Computed values

| Formula | Symmetry | Functional | Volume [A^3/atom] | experiment |
|---|---|---|---|---|
| Zr₂Hf₄C₃O₂ | C2 | r²SCAN | 13.4 | - |
| ordered Cd₀.₈Zn₀.₂S₀.₈Te₀.₂ | Imm2 | Stillinger-Weber (force field) | 25.3 | - |
| FeV₃N | Cmcm | HISS | 10.6 | - |
| fluorite-type CoSi₂ | - | HSE06 | 12.3 | volume = 12.87 Å³/atom (diffraction) |
| Cu₂AgNi | R3m | EAM (force field) | 13.3 | - |
| Ga₂MoTi₃ | P4/mmm | r2SCAN+SOC | 15.7 | - |
| BaTeS3 | Pnma | r²SCAN | 29.1 | - |
| NiMnSrAs₂ | I-4m2 | SevenNet-l3i5 (machine-learned potential) | 19.1 | - |